{"compound": "HfNi2Si2", "space_group": "I4/mmm", "system": "+0.5% uniaxial strain along [110]", "method": "DFT (r2SCAN)", "DOS within ~0.2 eV of EF [states/eV per atom]": 0.482, "energy relative to the unstrained structure [meV/atom]": 0.161, "uniaxial stress (tension positive) [GPa]": 0.988}
{"compound": "tetragonal Fe₂KSe₂", "space_group": "I4/mmm", "method": "revTPSS", "DOS within ~0.2 eV of EF [states/eV per atom]": 0.444, "spin polarisation of the electronic states near the Fermi level [%]": 22.68, "maximum local spin moment [μB]": 2.814}
{"compound": "tetragonal Co₂VSi₂", "space_group": "I4/mmm", "method": "DFT-PBEsol", "DOS within ~0.2 eV of EF [states/eV per atom]": 0.705, "GH [GPa]": 81.68, "isotropic Young's modulus in the Voigt–Reuss–Hill (VRH) scheme [GPa]": 216.3, "C11 [GPa]": 289.5, "C12 [GPa]": 156.0, "C13 [GPa]": 147.9}
{"compound": "IrCoNi2Al4", "space_group": "I4mm", "method": "r²SCAN-L", "DOS within ~0.2 eV of EF [states/eV per atom]": 0.539}
{"compound": "tetragonal YZnSn₂", "space_group": "P4/nmm", "system": "+3.6% uniaxial strain along [100]", "method": "DFT (LDA)", "DOS within ~0.2 eV of EF [states/eV per atom]": 0.422}
{"compound": "cubic zirconium monosulfide", "space_group": "F4̄3m", "method": "GFN1-xTB (tight binding)", "DOS within ~0.2 eV of EF [states/eV per atom]": 5.159, "avg. Fermi velocity vF [10⁵ m/s]": 0.533, "total energy with respect to the P4/nmm structure [meV/atom]": 25.93}
{"compound": "tetragonal SrPd₂Sn₂", "space_group": "P4/nmm", "method": "DFT (r2SCAN)", "DOS within ~0.2 eV of EF [states/eV per atom]": 0.464}
{"compound": "tetragonal Cu₃FeS₄", "space_group": "I4̄2m", "method": "BLYP", "DOS within ~0.2 eV of EF [states/eV per atom]": 0.595, "spin polarisation of the electronic states near the Fermi level [%]": 20.55, "maximum local spin moment [μB]": 2.293}
{"compound": "cubic Ti₂CrRu", "space_group": "Fm3̄m", "method": "r²SCAN+SOC", "DOS within ~0.2 eV of EF [states/eV per atom]": 0.790, "maximum local spin moment [μB]": 2.570, "largest single-atom μ_orb (magnitude) [μB]": 0.007}
{"compound": "tetragonal Zn₈Si", "space_group": "I4/mmm", "system": "on the lattice of Cu8Si", "method": "DFT-PBEsol", "remark": "doubtful: the k-mesh, or the interpolation on it, may be too coarse", "DOS within ~0.2 eV of EF [states/eV per atom]": 0.236}
{"compound": "tetragonal MnAu₄Mg₃", "space_group": "I4/mmm", "system": "+2.25% biaxial strain in the (001) plane, other dimensions held", "method": "DFT-PBEsol", "DOS within ~0.2 eV of EF [states/eV per atom]": 0.351, "spin polarisation of the electronic states near the Fermi level [%]": -15.00, "maximum local spin moment [μB]": 3.880, "average of the two in-plane principal stresses (tension taken as positive) [GPa]": 4.345}
{"compound": "rhombohedral chromium aluminum carbide", "space_group": "R3m", "method": "hybrid DFT (HSE06)", "DOS within ~0.2 eV of EF [states/eV per atom]": 0.320, "avg. Fermi velocity vF [10⁵ m/s]": 4.107, "GH [GPa]": 160.2, "isotropic Young's modulus in the Voigt–Reuss–Hill (VRH) scheme [GPa]": 385.9, "C11 [GPa]": 437.8, "C12 [GPa]": 110.2, "experiment": "Cr2AlC (P63/mmc): shear modulus = 105 GPa (polycrystal, ultrasonic speeds of sound); Cr2AlC (phase not stated): Young's modulus = 288 GPa (polycrystal, 298 K, hot-pressed, dense, possible trace Cr7C3)"}
{"compound": "tetragonal BaLaMn₂S₅", "space_group": "P4/mmm", "system": "-0.75% biaxial strain in the (001) plane", "method": "OFR2", "DOS within ~0.2 eV of EF [states/eV per atom]": 0.230, "spin polarisation of the electronic states near the Fermi level [%]": 40.40, "maximum local spin moment [μB]": 3.855}
{"compound": "hexagonal Co₂AgCu₂In", "space_group": "P6̄m2", "method": "optB88-vdW", "DOS within ~0.2 eV of EF [states/eV per atom]": 1.198, "spin polarisation of the electronic states near the Fermi level [%]": -66.78, "maximum local spin moment [μB]": 1.392}
{"compound": "tetragonal Mg₂La₂Sb₂O", "space_group": "I4/mmm", "method": "DFT (LDA)", "DOS within ~0.2 eV of EF [states/eV per atom]": 0.560}
{"compound": "tetragonal Ti₂Mo₂Ru", "space_group": "I4/mmm", "system": "+2.4% uniaxial strain along [100]", "method": "mBEEF", "DOS within ~0.2 eV of EF [states/eV per atom]": 0.472, "energy relative to the unstrained structure [meV/atom]": 8.491, "uniaxial stress (tension positive) [GPa]": 8.599}
{"compound": "trigonal In₂GeSTe₂", "space_group": "P3m1", "method": "r²SCAN+SOC", "DOS within ~0.2 eV of EF [states/eV per atom]": 0.266}
{"compound": "tetragonal BaAgCuPb₂", "space_group": "P4/nmm", "method": "r²SCAN+rVV10+SOC", "DOS within ~0.2 eV of EF [states/eV per atom]": 0.464}
{"compound": "orthorhombic CrWN₂", "space_group": "Pmm2", "system": "+1.6% biaxial strain in the (001) plane", "method": "WC", "DOS within ~0.2 eV of EF [states/eV per atom]": 0.661, "avg. Fermi velocity vF [10⁵ m/s]": 3.252}
{"compound": "IrPt2PdSi4", "space_group": "Pm", "system": "-1% biaxial strain in the (010) plane", "method": "r²SCAN+rVV10", "DOS within ~0.2 eV of EF [states/eV per atom]": 0.218}
{"compound": "trigonal Hf₂VSSe₅", "space_group": "P3m1", "method": "r²SCAN+SOC", "DOS within ~0.2 eV of EF [states/eV per atom]": 0.249, "maximum local spin moment [μB]": 1.477, "largest single-atom μ_orb (magnitude) [μB]": 0.030}
{"compound": "orthorhombic Mg₃RuPd₂InPb₂", "space_group": "Amm2", "system": "on the lattice of Mg3RuPd2InGe2", "method": "AM05", "remark": "doubtful", "DOS within ~0.2 eV of EF [states/eV per atom]": 0.385}
{"compound": "cubic HfFe₂Al", "space_group": "Fm3̄m", "method": "PBEsol+SOC", "DOS within ~0.2 eV of EF [states/eV per atom]": 1.032, "maximum local spin moment [μB]": 0.501, "largest single-atom μ_orb (magnitude) [μB]": 0.024}
{"compound": "cubic W₇Ni", "space_group": "Im3̄m", "method": "AM05", "DOS within ~0.2 eV of EF [states/eV per atom]": 0.691}